DFT results

| Compound | Space group | System | Method | Remark | Calculated band gap [eV] | observed |
|---|---|---|---|---|---|---|
| GaAlIn2O6 | R3, rhombohedral | external pressure of 12 GPa | PBEsol | - | 2.44 | - |
| Al6NiCo2Ru3 | Cmmm, orthorhombic | - | r2SCAN | - | 0.00 | - |
| Mo2TiZrSi4 | Pmm2, orthorhombic | uniaxial [001] strain of +2% | r2SCAN | - | 0.00 | - |
| LaScAl2O6 | R32 | - | PBE | - | 3.74 | - |
| Sr2SnTiO6 | I4/m | - | PBEsol | - | 3.05 | - |
| GeSi3O8 | C2, monoclinic | -2.4% (001) biaxial strain | PBE | - | 4.99 | - |
| Ga3InSe4 | P3m1, trigonal | uniaxial [11-20] strain of +0.75% | PBE+D3(BJ) | - | 0.49 | - |
| Hf2CaBaO6 | Pmm2, orthorhombic | - | HSE06@PBE | - | 5.42 | - |
| SnSiC2 | P-4m2, tetragonal | - | rSCAN | - | 1.43 | - |
| GeSn4S2Te3 | I4mm, tetragonal | external pressure of 1 GPa | SCAN | doubtful: the gap is so narrow that the bands may be crossed or inverted | 0.02 | - |
| PdCo2Fe | Pmmm, orthorhombic | - | PBEsol | - | 0.00 | - |
| Sn2CuAu | P3m1, trigonal | - | LAK | - | 0.00 | - |
| Sn2Cd2S3Se | Cm, monoclinic | external pressure of 6 GPa | PBE0 | doubtful: the k-points may have missed a band edge, or a crossing of bands | 1.00 | - |
| GaIn3N4 | Pm, monoclinic | -2% (001) biaxial strain | PBEsol | doubtful: so small a gap may close between the k-points | 0.02 | - |
| SnZrHf2S8 | R3m, rhombohedral | - | r2SCAN | - | 0.00 | - |
| W2SSe3 | P3m1, trigonal | - | HSE06@PBE | - | 1.22 | - |
| BaCaZr2O6 | Cmcm | - | PBE | - | 3.46 | - |
| SrAs2O6 | P-31m, trigonal | external pressure of 8 GPa | PBE | - | 3.54 | - |
| TaHfN2 | P-6m2, hexagonal | - | rSCAN | - | 0.00 | - |
| Ti2N2O | Cc, monoclinic | -3.6% (001) biaxial strain, out-of-plane dimension fixed | LDA | - | 1.42 | - |
| zinc silicon nitride | P3m1, trigonal | +2.25% shear, axes [11-20] and [1-100] | GW (G₀W₀@PBE) | - | 1.66 | - |
| MgZn3O4 | P3m1 | +4.5% uniaxial strain along [0001], other dimensions held | PBEsol0 | - | 3.35 | Mg0.25Zn0.75O (alloy, wurtzite, P63mc): band gap 3.8 eV (film, 300 K, optical absorption) |
| aluminum orthoniobate | Pnc2, orthorhombic | -2.25% (100) biaxial strain | GW (G₀W₀@PBE) | - | 4.79 | - |
| MoK2Cl3Br3 | R3m, rhombohedral | - | PBEsol | - | 0.00 | - |
| NiCo6Fe7 | P2/m, monoclinic | +0.5% (001) biaxial strain | PBE | - | 0.00 | - |
| cubic perovskite CsCdBr3 | Pm-3m | - | MS2 | - | 1.19 | CsCdBr3 (P63/mmc): optical gap 4.1 eV (experimental value quoted from earlier work) |
| BaHgF2Cl2 | R-3m | - | PBE+D4 | - | 1.92 | - |
| lead zirconate titanate 50/50 | R3m, rhombohedral | - | HSE06 | - | 3.81 | - |
| pyrochlore Nb2Pb2O7 | - | -2.4% (001) biaxial strain | HSE06@PBE | - | 2.38 | - |
| SbB7P8 | Pmm2, orthorhombic | - | HSE06+D3(BJ) | - | 0.00 | - |
| Ti3Ba4O10 | Cmce, orthorhombic | - | B3LYP | - | 3.64 | - |
| ZnTe | F-43m | +1% biaxial strain in the (001) plane, other dimensions held | HSE06@PBE | - | 1.77 | unstrained ZnTe (sphalerite, F-43m): band gap 2.2 eV |